Ba2Cu2CoO2S2 (I4/mmm): calculated and measured properties

Lattice constant a. In the lab it is 4.064 Å (298 K, time-of-flight neutron powder diffraction). Calculations give 3.851 Å with DFT-PBEsol and 4.004 Å with DFT-r2SCAN.

Lattice constant c. In the lab it is 18.887 Å (298 K, time-of-flight neutron powder diffraction). Calculations give 19.39 Å with DFT-r2SCAN and 19.76 Å with DFT-PBEsol.